vdW-DF-cx run on InYCl6 (space group C2) finished: volume = 28.1 Å³/atom
HSE06 run on AlGa4B3Sb8 (space group Pmm2) finished: computed smallest direct gap = 0.413 eV
r2SCAN run on ordered Cd0.25Mg0.75S (space group I-42m) finished: volume = 23.2 Å³/atom
HSE06 run on vacancy-ordered double perovskite Rb2SeBr6 (space group Fm-3m), +2.4% uniaxial strain along [111] finished: computed smallest direct gap = 2.911 eV, hole mass (harmonic mean over directions) = 1.915 m_e, energy relative to the unstrained cell = 0.763 meV/atom, uniaxial stress, positive in tension = 0.331 GPa
r2SCAN+D3(BJ) run on SNF3 (space group Pnma), at 2 GPa (remark: doubtful: two programs disagree under rev-vdW-DF2) finished: volume = 12.8 Å³/atom
Stillinger-Weber (force field) run on ZnS (space group P63mc) finished: volume = 19.8 Å³/atom [experiment: volume 19.78 Å³/atom (16-layer polytype, diffraction)]
PBEsol run on Cs2HI (space group P4/mbm), +0.5% biaxial strain in the (001) plane (remark: without LO-TO splitting) finished: highest zone-center phonon = 611 cm-1
PBEsol+DMFT run on TiMn2ZnO6 (space group R3), (0001) biaxial strain, ε = +0.75% finished: largest lasting moment of a d shell in the paramagnet = 4.785 μB, largest instantaneous moment of a d shell = 4.808 μB